DFT results

Compound  Space group  System  Theory  Result  lab value
HgCl2 (mercuric chloride)  P3m1  -  r²SCAN+rVV10  volume per atom 25.4 Å³ per atom  HgCl2 (Pnma): volume 27.37 Å³/atom (diffraction)
HfMnGa  I4mm  -  PBEsol+DMFT  largest long-lived d-shell local moment in the paramagnetic state 0.521 Bohr magnetons; max. instantaneous d moment 2.034 Bohr magnetons; quasiparticle mass enhancement 1.490  -
Ti3TaMoAl  I4/mmm  -  r²SCAN  N(E) within ~0.4 eV of E_F 1.188 states/eV per atom  -
RuRhPbO6  P312  P = 8 GPa  r²SCAN  min. optical phonon freq. at Γ (imag. as negative) 91.05 1/cm  -